Computed values

Crystal; Symmetry; System; Method; Remark; Result; observed
CsRbSr2I6; P4/mmm, #123; under 1 GPa pressure; DFT-PBEsol; -; "lattice parameter a 6.211 angstrom; cell parameter along the c axis 12.42 angstrom; ρ 4.003 g/cm³; ⟨dNN⟩ 3.361 angstrom; shortest Cs–X distance (X in the first shell) 4.392 angstrom; longest Cs–neighbour distance in the first coordination sphere 4.406 angstrom"; -
2H-tungsten telluride; -; -; rVV10; -; bulk modulus B 41 GPa; -
BaSrZrTiO6; F-43m, #216; -; optB88-vdW; -; computed direct band gap 2.403 eV; -
manganese dioxide; I41/amd, #141; -; PBE+D3(BJ); not the ground state; mean atomic volume 10.4 Å³ per atom; MnO2 (P42/mnm): volume = 9.26 Å³/atom (diffraction)
K2VSi3O9; R3, #146; -; PBE+U; -; "lattice parameter a 10.15 angstrom; cell parameter along the c axis 14.97 angstrom"; -
Ru3PtPdNi; Pmm2, #25; biaxial ε∥ = -1%, (001) plane; DFT-PBE; -; "lattice parameter a 2.665 angstrom; lattice parameter b 3.819 angstrom; cell parameter along the c axis 8.108 angstrom; ρ 13.35 g/cm³; ⟨dNN⟩ 2.581 angstrom; shortest Pd–X distance (X in the first shell) 2.632 angstrom"; -
TaNb3N4; Pmm2; -; DFT-PBE; doubtful; "mean clamped-ion dielectric constant 24.00; directionally averaged long-wavelength refractive index 4.899"; -
BaIr2B2; I4/mmm, #139; with the lattice vectors of BaIr2P2; DFT-r2SCAN; -; average DOS within approximately ±0.2 eV of the Fermi level 0.307 states/eV per atom; -